{"formula": "cubic Cs2AgBiCl6", "xc": "LDA", "V/N [A^3/atom]": 28.8, "experimental value": "volume 31.43 Å³/atom (293 K, diffraction)"}
{"formula": "fcc La", "sg": "Fm-3m", "case": "+2% biaxial strain in the (001) plane", "xc": "PBEsol", "density of electronic states g(E) within roughly 0.2 eV on either side of the Fermi level [states/eV per atom]": 1.831, "mean Fermi speed [10⁵ m/s]": 4.460, "direction-averaged ω_p [eV]": 5.864, "ħω_p,ab [eV]": 5.865, "c-axis Drude plasma frequency [eV]": 5.862, "bulk resistivity × MFP, directional mean [10⁻¹⁶ Ω m²]": 7.179}
{"formula": "Al", "case": "+1% uniaxial strain along [110], other dimensions held", "xc": "PBEsol", "density of electronic states g(E) within roughly 0.2 eV on either side of the Fermi level [states/eV per atom]": 0.388, "mean Fermi speed [10⁵ m/s]": 14.91, "direction-averaged ω_p [eV]": 12.45, "bulk resistivity × MFP, directional mean [10⁻¹⁶ Ω m²]": 5.003, "energy relative to the unstrained structure [meV per atom]": 0.934, "σ (uniaxial, tension positive) [GPa]": 1.578, "experimental value": "unstrained Al (Fm-3m): plasma energy 14.98 eV, product of resistivity and mean free path 7.6 10⁻¹⁶ Ω m² (single crystal, by Fuchs' model, residual resistivity against thickness)"}
{"formula": "B1 LiH", "xc": "PBEsol", "VRH shear modulus G [GPa]": 44.80, "Hill-averaged Young's modulus [GPa]": 95.80, "elastic modulus C11 [GPa]": 90.37, "elastic modulus C12 [GPa]": 10.42, "elastic modulus C44 [GPa]": 48.33, "experimental value": "shear modulus 35.6 GPa (powder, ultrasonic pulse-echo), Young's modulus 77.6 GPa (polycrystal, 298 K, 7Li isotope, ultrasound), C11 66.8 GPa (single crystal, 298 K, 7Li isotope, adiabatic), C12 15.4 GPa (single crystal, 298 K, 7Li isotope, adiabatic), C44 42.4 GPa (single crystal, ultrasonic sound velocity)"}
{"formula": "TiF2", "sg": "Fm-3m", "xc": "PBEsol", "net magnetic moment μ [μB/atom]": 0.67}
{"formula": "Ta6SnSb", "sg": "Pm-3", "xc": "PET-OMAD-S (machine-learned potential)", "Debye characteristic temperature from elastic data [K]": 286.9}
{"formula": "famatinite-type InGa3P4", "sg": "I-42m", "xc": "r2SCAN", "V/N [A^3/atom]": 21.5}
{"formula": "Li4Zn4PN3", "sg": "P-43m", "xc": "PET-OMAD-S (machine-learned potential)", "enthalpy of formation [eV per atom]": -0.31}
{"formula": "ZnPt", "sg": "P-6m2", "xc": "r2SCAN", "remark": "without LO-TO splitting", "highest-frequency Γ mode without LO–TO splitting [cm^-1]": 235}
{"formula": "Ga2AlN3", "sg": "P-3m1", "xc": "PBEsol", "V/N [A^3/atom]": 9.0}
{"formula": "TiAu2Al", "sg": "Fm-3m", "case": "on the lattice of TiCu2Al", "xc": "LDA", "density of electronic states g(E) within roughly 0.2 eV on either side of the Fermi level [states/eV per atom]": 0.465, "mean Fermi speed [10⁵ m/s]": 5.497}
{"formula": "ordered In0.5Al0.5N", "sg": "P3m1", "case": "-2.4% biaxial strain in the (10-10) plane", "xc": "PBEsol", "aggregate compressional wave velocity V_P [km/s]": 7.056, "S-wave velocity of the polycrystalline material [km/s]": 3.600, "Debye characteristic temperature from elastic data [K]": 516.9}
{"formula": "ZnO", "case": "+0.75% biaxial strain in the (0001) plane", "xc": "Tersoff (force field)", "V/N [A^3/atom]": 11.9, "experimental value": "unstrained ZnO (P63mc): volume 11.80 Å³/atom (diffraction)"}
{"formula": "TiWMoAl5", "sg": "P4/mmm", "xc": "PBEsol", "enthalpy of formation [eV per atom]": -0.18}
{"formula": "half-Heusler TaFeSb", "sg": "F-43m", "xc": "TPSS", "V/N [A^3/atom]": 17.2}
{"formula": "K2PdC2", "sg": "P-3m1", "xc": "AM05", "theoretical min. direct gap [eV]": 1.430, "experimental value": "smallest direct gap 2.55 eV (powder, diffuse reflectance)"}